DFT results

Compound; Symmetry; Theory; Result; measured
Au5SbS4; P-1; r²SCAN+rVV10; atomic volume 22.9 Å3/atom; -
Sc16ZnGa7Al8; Fm-3m; DFT-r2SCAN; "ρ_calc 4.08 g/cm³; signed distance to the hull of all other phases (positive above) 55 meV/atom; cohesive energy (E_coh) 4.10 eV/atom; N(EF) 0.40 per eV per atom"; -
VPdAu3; Cm; DFT-r2SCAN; compression modulus 156 GPa; -
BeSnBi2; P-3m1; r²SCAN+rVV10; atomic volume 29.0 Å3/atom; -
Ru2IrO5; Pmn21; DFT-r2SCAN; atomic volume 10.8 Å3/atom; -
ZnTi2Se4; Fd-3m; DFT-r2SCAN; "highest magnetic moment on any atom 0.85 μ_B; spontaneous magnetization 0.15 T; magnitude of the spin polarization at the Fermi level 98 %; E(lowest non-FM order) − E(FM) 12 meV per magnetic atom"; -
CoInF7; Cm; r²SCAN+U+rVV10; calculated band gap 2.39 eV; -
CaCu2O3; C2/c; r²SCANh; "highest magnetic moment on any atom 0.65 μ_B; spontaneous magnetization 0.00 T; E(lowest non-FM order) − E(FM) -42 meV per magnetic atom"; CaCu2O3 (Pmmn): ordered moment 0.2 μB (for Cu)